Computed values

compound & space group & case & theory & remark & result & measured \\
\hline
orthorhombic NiPt2Co & Pmmm & (001) in-plane biaxial strain of -3% & AM05 & - & average DOS within approximately ±0.2 eV of the Fermi level 1.237 states/eV per atom; mean Fermi velocity ⟨v_F⟩ 3.040 10⁵ m/s; spin polarization P close to the Fermi level -34.41 %; maximum local spin moment 1.768 μB & - \\
hexagonal BiMn & P6_3/mmc & - & LDA (VWN) & - & average DOS within approximately ±0.2 eV of the Fermi level 0.552 states/eV per atom; mean Fermi velocity ⟨v_F⟩ 5.205 10⁵ m/s; spin polarization P close to the Fermi level -1.66 %; maximum local spin moment 3.362 μB & ordered moment 3.95 μB (NiAs type, for Mn, neutron diffraction) \\
orthorhombic Ru3MoHf2Si3 & Amm2 & - & r2SCAN+rVV10 & - & average DOS within approximately ±0.2 eV of the Fermi level 0.558 states/eV per atom & - \\
CoNiSi4 & P4/mmm & +1.5% biaxial strain in the (001) plane & PBE & - & average DOS within approximately ±0.2 eV of the Fermi level 0.195 states/eV per atom; strain-induced change in total energy 3.318 meV atom⁻¹; ⟨σ_∥⟩ (tension positive) 2.968 GPa & - \\
orthorhombic Pd2Pt4GeSi2 & Immm & - & r²SCAN & - & average DOS within approximately ±0.2 eV of the Fermi level 0.277 states/eV per atom & - \\
cubic RuTi & Pm-3m & fixed ZrRu cell & PBEsol & - & average DOS within approximately ±0.2 eV of the Fermi level 0.287 states/eV per atom & - \\
cubic AlLa3C & Pm-3m & (001) in-plane biaxial strain of +3% & PBE+D3(BJ) & - & average DOS within approximately ±0.2 eV of the Fermi level 0.717 states/eV per atom; strain-induced change in total energy 17.81 meV atom⁻¹; ⟨σ_∥⟩ (tension positive) 3.320 GPa & - \\
WNbS2Se2 & - & sheet & r2SCAN+SOC & - & average DOS within approximately ±0.2 eV of the Fermi level 0.502 states/eV per atom & - \\
triclinic HgK & P-1 & (001) in-plane biaxial strain of -1.5% & PBEsol & - & average DOS within approximately ±0.2 eV of the Fermi level 0.450 states/eV per atom; strain-induced change in total energy 1.029 meV atom⁻¹; ⟨σ_∥⟩ (tension positive) -0.312 GPa & - \\
tetragonal CdTe & I-4m2 & - & PBE & - & average DOS within approximately ±0.2 eV of the Fermi level 0.349 states/eV per atom; mean Fermi velocity ⟨v_F⟩ 10.50 10⁵ m/s & - \\
tetragonal ScYP2 & P4/mmm & - & r²SCAN & - & average DOS within approximately ±0.2 eV of the Fermi level 0.083 states/eV per atom & - \\
orthorhombic In2TeP & Imma & - & PBE+D3(BJ) & - & average DOS within approximately ±0.2 eV of the Fermi level 0.203 states/eV per atom & - \\
orthorhombic PbHg4SiP4 & Amm2 & pressure: 4 GPa & PBEsol & - & average DOS within approximately ±0.2 eV of the Fermi level 0.344 states/eV per atom & - \\
Ta & Im-3m & - & WC & - & average DOS within approximately ±0.2 eV of the Fermi level 1.317 states/eV per atom; mean Fermi velocity ⟨v_F⟩ 6.101 10⁵ m/s; Hill-averaged shear modulus G_H 64.68 GPa; E_VRH 175.7 GPa; single-crystal elastic constant C11 279.2 GPa; single-crystal elastic constant C12 169.7 GPa & shear modulus 69.2 GPa (bcc, polycrystal, 298 K), Young's modulus 186 GPa (wire), C11 260.9 GPa (single crystal, 298 K), C12 157.4 GPa (single crystal, 300 K) \\
monoclinic ordered PtNiGe0.5Si1.5 & Pm & (010) in-plane biaxial strain of -2.4% & PBE & - & average DOS within approximately ±0.2 eV of the Fermi level 0.258 states/eV per atom & - \\
orthorhombic CuAl & Pmmn & - & PBEsol & - & average DOS within approximately ±0.2 eV of the Fermi level 0.256 states/eV per atom; mean Fermi velocity ⟨v_F⟩ 8.356 10⁵ m/s & - \\
tetragonal CoMnNa2As2 & P-4m2 & (110) in-plane biaxial strain of +0.8% & PBEsol & doubtful & average DOS within approximately ±0.2 eV of the Fermi level 0.658 states/eV per atom; spin polarization P close to the Fermi level -1.27 %; maximum local spin moment 2.399 μB; strain-induced change in total energy 0.657 meV atom⁻¹; ⟨σ_∥⟩ (tension positive) 0.795 GPa & - \\
tetragonal Ag2BaAs2 & I4/mmm & pressure: 20 GPa & PBEsol & - & average DOS within approximately ±0.2 eV of the Fermi level 0.392 states/eV per atom & - \\
tetragonal Al3Zr & - & (001) in-plane biaxial strain of +2% & r²SCAN & - & average DOS within approximately ±0.2 eV of the Fermi level 0.270 states/eV per atom; strain-induced change in total energy 11.20 meV atom⁻¹; ⟨σ_∥⟩ (tension positive) 4.910 GPa & - \\
orthorhombic WNbO5 & Amm2 & - & PBEsol & - & average DOS within approximately ±0.2 eV of the Fermi level 0.437 states/eV per atom & - \\
TiTa2Nb2N5 & C2/m & -1% biaxial strain in the (001) plane & PBE & - & average DOS within approximately ±0.2 eV of the Fermi level 0.361 states/eV per atom; strain-induced change in total energy 4.200 meV atom⁻¹; ⟨σ_∥⟩ (tension positive) -6.092 GPa & - \\
BaCr2SnO6 & P4/mmm & on the lattice of BaTi2SnO6 & PBEsol & - & average DOS within approximately ±0.2 eV of the Fermi level 0.614 states/eV per atom; spin polarization P close to the Fermi level 99.95 %; maximum local spin moment 2.003 μB & - \\
Ta2VC3 & Immm & +2.4% biaxial strain in the (001) plane & r²SCAN & - & average DOS within approximately ±0.2 eV of the Fermi level 0.462 states/eV per atom; strain-induced change in total energy 24.70 meV atom⁻¹; ⟨σ_∥⟩ (tension positive) 15.06 GPa & - \\
trigonal Al2Mg & P-3m1 & - & LDA & - & average DOS within approximately ±0.2 eV of the Fermi level 0.359 states/eV per atom; mean Fermi velocity ⟨v_F⟩ 11.64 10⁵ m/s & - \\